DFT results

TaMoS4 [Pm] was studied in r2SCAN+rVV10, where its average volume per atom equals 19 Å3/atom.

YLaN2 [R-3m] was studied in r2SCAN, where its formation energy equals -1.7 eV/atom.

Within PBE, CuCr2S4 [Cm] is found to have an average volume per atom of 16 Å3/atom. As measured, CuCr2S4 (Fd-3m) has a volume of 16.88 Å³/atom (diffraction).

MnRe2O8 (manganese perrhenate) [P-3m1] was studied in r2SCAN, where its magnetization M equals 0.0 Bohr magnetons per atom.

Ru4Co3NaO12 [Im-3] was studied in r2SCAN, where its maximum local moment m_max equals 1.83 Bohr magnetons, its spontaneous magnetization equals 0.00 T and its abs((N_↑ − N_↓)/(N_↑ + N_↓)) at EF equals 100 %.

W4O11Cl2 [P3m1] was studied in r2SCAN, where its average volume per atom equals 20 Å3/atom.

Co6Fe3Pr2Si9 [I4/mmm] was studied in r2SCAN, where its average volume per atom equals 13 Å3/atom.

Within r2SCAN, GaLiSi2O6 [C222] is found to have a formation energy of -2.7 eV/atom.